First-principles data

Compound & Space group & Case & Functional & Remark & Result & expt. \\
\hline
fcc Ag & - & (001) biaxial strain, ε = -0.75% & DFT (LDA) & - & average volume per atom 16 Å³/atom & unstrained Ag (Fm-3m): volume = 16.87 Å³/atom (diffraction) \\
epsilon-ZrH2 & I4/mmm, #139 & under 8 GPa & DFT-PBEsol & - & average volume per atom 8 Å³/atom & ZrH2 (I4/mmm) at ambient pressure: volume = 9.13 Å³/atom (diffraction) \\
B2 ScCu & Pm-3m & - & DFT-PBE & doubtful: it includes the strain energy of another functional's geometry & formation enthalpy -0.3 eV per atom & - \\
ordered Mg0.5Zn0.5O & P-6m2, #187 & (0001) plane strained biaxially by -3%, remaining dimensions unchanged & DFT-PBE & - & electron effective mass m* 0.26 mₑ & - \\
rock-salt LiF & - & +1.5% strain applied along the [001] axis & DFT (r2SCAN) & - & electron effective mass m* 0.89 mₑ & - \\
intermetallic Zr3ScRu4 & Im-3m, #229 & - & PET-OMAD-S (machine-learned potential) & - & formation enthalpy -0.7 eV per atom & - \\
alpha-Sn & Fd-3m & +4.5% biaxial strain in the (001) plane, other dimensions held & DFT-PBEsol & - & average DOS within approximately ±0.2 eV of the Fermi level 0.124 states/eV per atom; strain energy 33.88 meV/atom; average in-plane stress (tensile positive) 3.329 GPa & - \\
ordered Ga0.5In0.5Sb & C222, #21 & - & PBE+rVV10L & - & formation enthalpy 0.0 eV per atom & - \\
B2NAs & P-4m2 & +2% biaxial strain in the (001) plane & GFN1-xTB (tight binding) & - & strain energy 9.966 meV/atom; average in-plane stress (tensile positive) 8.055 GPa & - \\
rock-salt YS & Fm-3m & - & DFT-PBEsol & - & average DOS within approximately ±0.4 eV of the Fermi level 0.415 states/eV per atom; Hill shear modulus 47.31 GPa; E_VRH 123.3 GPa; elastic stiffness coefficient c11 264.9 GPa; elastic stiffness coefficient c12 23.95 GPa; elastic stiffness coefficient c44 22.29 GPa & shear modulus = 48.9 GPa (from the elastic constants, on a single crystal), Young's modulus = 125.5 GPa (single crystal, isotropic average of ultrasonic single-crystal elastic constants), C11 = 250 GPa, C12 = 20 GPa, C44 = 30 GPa \\
MgZn2S3 (magnesium zinc sulfide) & I-4m2, #119 & - & HSE06@PBE & - & theoretical smallest direct gap 3.653 eV & - \\
intermetallic NbMo & Cmme, #67 & - & optB88-vdW & - & average DOS within approximately ±0.2 eV of the Fermi level 0.634 states/eV per atom; average Fermi velocity 6.685 10⁵ m/s & - \\
intermetallic TaRuRhTi & P4mm, #99 & - & PET-OMat-S (machine-learned potential) & - & Hill shear modulus 70.70 GPa; E_VRH 191.2 GPa; elastic stiffness coefficient c11 334.8 GPa; elastic stiffness coefficient c12 137.2 GPa; elastic stiffness coefficient c13 166.8 GPa; elastic stiffness coefficient c33 323.4 GPa & - \\
LaCo2B2 (lanthanum cobalt boride) & I4/mmm, #139 & - & DFT-PBEsol & - & formation enthalpy -0.5 eV per atom & - \\
rock-salt SrSe & Fm-3m & - & DFT-PBEsol & - & hole effective mass (harmonic mean over directions) 0.403 mₑ; Hill shear modulus 29.27 GPa; E_VRH 72.32 GPa; elastic stiffness coefficient c11 107.0 GPa; elastic stiffness coefficient c12 14.83 GPa & - \\
zinc-blende GaP & - & - & PET-OMAD-S (machine-learned potential) & - & Hill shear modulus 44.99 GPa; E_VRH 113.3 GPa; elastic stiffness coefficient c11 118.9 GPa; elastic stiffness coefficient c12 58.17 GPa; elastic stiffness coefficient c44 58.54 GPa; maximum phonon frequency at Γ (simulation cell) 355.0 1/cm & shear modulus = 56.5 GPa, Young's modulus = 142.9 GPa (zincblende, isotropic polycrystal average), C11 = 143.9 GPa (zinc blende), C12 = 62.03 GPa (zinc blende, 300 K), C44 = 70.5 GPa (single crystal, 298 K) \\